Simulation summary

compound  symmetry  method  remark  volume [Å³ per atom]  measured
MnFeCo2As2  Pmc21  SevenNet-l3i5 (machine-learned potential)  -  12.7  -
barium zinc oxide  Pnma  DFT (r2SCAN)  -  16.3  BaZnO2 (P3121): volume = 16.84 Å³/atom (diffraction)
α-zirconium(II) iodide  P21/m  HSE06+D3  -  32.4  volume = 31.61 Å³/atom (diffraction)
Cs3RbCd4O2Se4  P1  DFT (PBEsol)  -  28.3  -
Co2Ni3Cu2  I4mm  PET-OMat-S (machine-learned potential)  -  11.1  -
Li3AsSSe3  Cm  DFT (r2SCAN)  doubtful: the cell isn't fully relaxed  22.9  -
copper zinc silicon selenide  P1  DFT (r2SCAN)  -  21.2  -
Pt10In5Ga  P2/m  PET-OMat-S (machine-learned potential)  -  17.0  -
FrCsH2O2  Cm  DFT (PBEsol)  -  18.1  -
LaAg2CdIn  P4/mmm  DFT (PBEsol)  -  23.6  -
Y2NiZnO6  R-3  CHGNet 0.3.0 (machine-learned potential)  -  11.1  -
CuAgO2  I4122  DFT (PBEsol)  -  12.4  CuAgO2 (R-3m): volume = 12.39 Å³/atom (diffraction)